{"formula": "LiBeSb", "sg": "F-43m", "xc": "r2SCAN meta-GGA", "volume [Å³/atom]": 17.0, "experiment": "LiBeSb (P63mc): volume = 16.78 Å³/atom (diffraction)"}
{"formula": "Zn16Ti15WO48", "sg": "R3", "xc": "r²SCANh", "volume [Å³/atom]": 10.3}
{"formula": "Sc4Ru4Ga", "sg": "I4mm", "xc": "r2SCAN meta-GGA", "volume [Å³/atom]": 16.2}
{"formula": "Ti3Ta2Re4Pd", "sg": "P4/mmm", "xc": "r2SCAN meta-GGA", "volume [Å³/atom]": 15.6}
{"formula": "ZrCl4", "sg": "P21/c", "xc": "r²SCAN+rVV10", "volume [Å³/atom]": 26.6, "experiment": "ZrCl4 (P2/c): volume = 27.82 Å³/atom (diffraction)"}
{"formula": "ordered Ga0.375Al0.625N", "sg": "I-43m", "xc": "r2SCAN meta-GGA", "volume [Å³/atom]": 10.8}
{"formula": "silver tetraiodomercurate", "sg": "P2/m", "xc": "HSE06+D3", "volume [Å³/atom]": 33.9, "experiment": "Ag2HgI4 (I-4): volume = 36.01 Å³/atom (diffraction)"}
{"formula": "scheelite-type lead molybdate", "xc": "r²SCAN+U", "volume [Å³/atom]": 15.0, "experiment": "volume = 14.90 Å³/atom (diffraction)"}
{"formula": "Pb4MgTi2WO12", "sg": "Pmm2", "xc": "r2SCAN meta-GGA", "volume [Å³/atom]": 12.8}
{"formula": "Ba2ZrSe2S2", "sg": "I4/mmm", "xc": "vdW-DF3-opt2", "volume [Å³/atom]": 28.7}
{"formula": "ScAl2B4", "sg": "R-3m", "xc": "r2SCAN meta-GGA", "volume [Å³/atom]": 10.3}
{"formula": "NbSiP", "sg": "P4/nmm", "xc": "r2SCAN meta-GGA", "volume [Å³/atom]": 15.2}
{"formula": "La2Y", "sg": "I4/mmm", "case": "no spin", "xc": "r²SCAN+rVV10", "volume [Å³/atom]": 35.2}
{"formula": "Hg2InGaAl2S8", "sg": "P-4", "xc": "HSE06+D3", "volume [Å³/atom]": 22.3}
{"formula": "LiCaV3MoO12", "sg": "C2/m", "xc": "r²SCAN+rVV10", "volume [Å³/atom]": 12.0}
{"formula": "Li4Ag5CuCd4In10S24", "sg": "P-4", "xc": "r²SCAN+rVV10", "volume [Å³/atom]": 23.5}
{"formula": "Ti3Re23Si3", "sg": "R3m", "xc": "r2SCAN meta-GGA", "volume [Å³/atom]": 14.7}
{"formula": "MgZnGaSbN4", "sg": "Pc", "xc": "r²SCAN+rVV10", "volume [Å³/atom]": 12.6}
{"formula": "MnW6O12", "sg": "R-3", "xc": "r2SCAN meta-GGA", "volume [Å³/atom]": 12.1}
{"formula": "GaSb5", "sg": "P3m1", "xc": "r²SCAN+rVV10", "volume [Å³/atom]": 29.9}
{"formula": "rhombohedral perovskite BiAlO3", "xc": "HSE06 hybrid DFT", "volume [Å³/atom]": 11.1}
{"formula": "Sr2Sc3Ge4", "sg": "Pnma", "xc": "r2SCAN meta-GGA", "volume [Å³/atom]": 23.3}
{"formula": "Ce2ZrO6", "sg": "P-3m1", "xc": "r2SCAN meta-GGA", "volume [Å³/atom]": 12.6}
{"formula": "Ag2CdSnSe2S2", "sg": "Pm", "xc": "r²SCAN+rVV10", "volume [Å³/atom]": 22.9}